formula, symmetry, system, functional, result, experiment
Zn₂MnMg₃O₆, P3m1, "P3m1 configuration, 12% heteroatomic pairs", r2SCAN meta-GGA, density of electronic states g(E) within roughly 0.4 eV on either side of the Fermi level 0.019 states/eV per atom; maximum spin magnetic moment on a single atom 3.974 Bohr magnetons; energy measured from that of the P3m1 ordering with an unlike-pair fraction of 25% -0.348 meV atom⁻¹, -
Ti₂SrBaO₆, Pm, under 2 GPa, PET-OMAD-S (machine-learned potential), average volume per atom 12.1 Å^3/atom, -
Ga₂YN₃, P3m1, -, DFT (PBE), average volume per atom 13.9 Å^3/atom, -
GaSc₂N₃, C2/m, -, PET-OMAD-S+D3(BJ) (machine-learned potential), E_f -1.55 eV per atom, -
Mo₄TiZrN₆, P3̄m1, -, DFT (PBEsol), density of electronic states g(E) within roughly 0.4 eV on either side of the Fermi level 0.364 states/eV per atom, -
GaLiO₂, P4/mmm, uniaxial strain ∥ [001]: +1.6%, DFT-LDA, average volume per atom 8.1 Å^3/atom, unstrained GaLiO2 (Pna21): volume = 10.75 Å³/atom (diffraction)
WNb₂CN₂, I4mm, -, DFT (PBEsol), density of electronic states g(E) within roughly 0.2 eV on either side of the Fermi level 0.518 states/eV per atom, -
HfW3Si3Ge, Pm, -, MACE-MPA-0 (machine-learned potential), bulk modulus B0 199 GPa, -